Compound & Symmetry & Case & Functional & Remark & Result & observed \\
\hline
Hf₄NbMoC₄N₂ & C2 & - & r²SCAN & - & D(E) averaged from about 0.4 eV below to about 0.4 eV above E_F 0.329 states/eV per atom; enthalpy of mixing ΔH_mix from the Amm2 end members Hf₄NbMoN₆ and Hf₄NbMoC₆ -4.164 meV atom⁻¹ & - \\
Mo2CuAl9 & P312 & - & EV93 & - & D(E) averaged from about 0.4 eV below to about 0.4 eV above E_F 0.481 states/eV per atom & - \\
Pd2Ge & P31m & Sn substituting for Pd (11-fold site), 1 in 18 & r²SCAN+SOC & - & D(E) averaged from about 0.4 eV below to about 0.4 eV above E_F 0.236 states/eV per atom & - \\
La₄YCu₅ intermetallic & P4/mmm & substitutional potassium impurity at the lanthanum site (K_La) (14-fold site), 12.5% K substitution & GGA-PBEsol & - & D(E) averaged from about 0.4 eV below to about 0.4 eV above E_F 0.935 states/eV per atom & - \\
TaW3S5Se3 & Cm & - & vdW-DF-cx & - & D(E) averaged from about 0.4 eV below to about 0.4 eV above E_F 0.268 states/eV per atom & - \\
Fe₃Co₂Pt₃Ni₄ intermetallic & Pmm2 & substitutional gallium impurity at the nickel site (Ga_Ni) (next to 4 Fe, 2 Ni and 6 Pt), 1/16 substitution & GGA-PBEsol & - & D(E) averaged from about 0.4 eV below to about 0.4 eV above E_F 0.824 states/eV per atom; spin polarisation near the Fermi level -48.72 %; net magnetic moment of the simulation cell (spin only) 61.08 Bohr magnetons; largest local magnetic moment (spin contribution) 3.001 Bohr magnetons & - \\
D019 WIr₃ & P6₃/mmc & substitutional tantalum impurity at the tungsten site (Ta_W), 25% Ta substitution & LDA & - & D(E) averaged from about 0.4 eV below to about 0.4 eV above E_F 0.523 states/eV per atom & - \\
titanium molybdenum sulfide TiMoS₄ & P6̄m2 & - & optB86b-vdW & doubtful: the average over energy may be far from the value at the Fermi level itself, and can even change the other way & D(E) averaged from about 0.4 eV below to about 0.4 eV above E_F 0.286 states/eV per atom & - \\
rocksalt indium phosphide & Fm3̄m & substitutional tin impurity at the phosphorus site (Sn_P), 1/27 substitution & GAM & doubtful & D(E) averaged from about 0.4 eV below to about 0.4 eV above E_F 0.423 states/eV per atom & - \\
full-Heusler Co₂FeAl & - & - & BEEF-vdW & - & D(E) averaged from about 0.4 eV below to about 0.4 eV above E_F 0.382 states/eV per atom; spin polarisation near the Fermi level 5.51 %; largest local magnetic moment (spin contribution) 2.741 Bohr magnetons & CoFe0.5Al0.5 (Pm-3m): ordered moment = 2.68 μB (film, 10 nm, for Fe, 300 K, XMCD sum rules) \\
Nb5Si3 & Fmmm & V substituting for Nb (4-fold site), 1 in 20 & LDA & - & D(E) averaged from about 0.4 eV below to about 0.4 eV above E_F 0.455 states/eV per atom & - \\
hafnium zirconium niobium nitride Hf₂Zr₂Nb₃N₇ & C2/m & - & optB88-vdW & - & D(E) averaged from about 0.4 eV below to about 0.4 eV above E_F 0.364 states/eV per atom & - \\
YB4 & P4/mbm & Ag substituting for Y, 1 in 8 & r²SCAN & - & D(E) averaged from about 0.4 eV below to about 0.4 eV above E_F 0.127 states/eV per atom & - \\
Y₂NiZn₇ intermetallic & P4̄m2 & neutral vacant zinc site (Va_Zn) (site 5 of 5), 30-atom supercell & HSE & - & D(E) averaged from about 0.4 eV below to about 0.4 eV above E_F 0.474 states/eV per atom & - \\
hafnium nickel germanide HfNi₆Ge₆ & P6/mmm & - & r²SCAN & - & D(E) averaged from about 0.4 eV below to about 0.4 eV above E_F 0.550 states/eV per atom & - \\
Hf3Zr3CN3 & P1 & Ta substituting for Zr (next to 2 C and 4 N), 1 in 9 & HSE & doubtful: the cells may differ in a second way, such as a distortion that only some of them made, so their differences needn't come from the stated change & D(E) averaged from about 0.4 eV below to about 0.4 eV above E_F 0.469 states/eV per atom & - \\
V₄SO₇ & Imm2 & near pair & GGA-PBEsol & - & D(E) averaged from about 0.4 eV below to about 0.4 eV above E_F 0.502 states/eV per atom; spin polarisation near the Fermi level 54.55 %; net magnetic moment of the simulation cell (spin only) 5.957 Bohr magnetons; largest local magnetic moment (spin contribution) 1.255 Bohr magnetons; pair interaction energy (negative = attractive) -0.306 eV & - \\
Zr₄Au₃In intermetallic & P4/mmm & - & HSE & - & D(E) averaged from about 0.4 eV below to about 0.4 eV above E_F 0.817 states/eV per atom & - \\
4Hb-TaSe2 & P63/mmc & - & optB88-vdW & - & D(E) averaged from about 0.4 eV below to about 0.4 eV above E_F 0.571 states/eV per atom & - \\
zirconium tantalum molybdenum carbide Zr₂TaMoC₄ & P1 & substitutional scandium impurity at the tantalum site (Sc_Ta), 1/4 substitution & r²SCAN & - & D(E) averaged from about 0.4 eV below to about 0.4 eV above E_F 0.342 states/eV per atom & - \\
ordered Ga₀.₅Al₀.₅Bi & R3m & neutral vacant bismuth site (Va_Bi) (next to 3 Al and 1 Ga), 28-atom supercell & WC & - & D(E) averaged from about 0.4 eV below to about 0.4 eV above E_F 0.362 states/eV per atom & - \\
Y₃AuZn₂ intermetallic & P3̄m1 & substitutional cadmium impurity at the gold site (Cd_Au), 1/6 substitution & GGA-PBEsol & - & D(E) averaged from about 0.4 eV below to about 0.4 eV above E_F 0.836 states/eV per atom & - \\
sodium palladium germanide NaPd₃Ge₂ & Imma & - & LDA & - & D(E) averaged from about 0.4 eV below to about 0.4 eV above E_F 0.262 states/eV per atom & - \\
zirconium nickel indium selenide ZrNiInSe₃ & Cmcm & neutral vacant zirconium site (Va_Zr), 36-atom supercell & r²SCAN & - & D(E) averaged from about 0.4 eV below to about 0.4 eV above E_F 0.587 states/eV per atom & - \\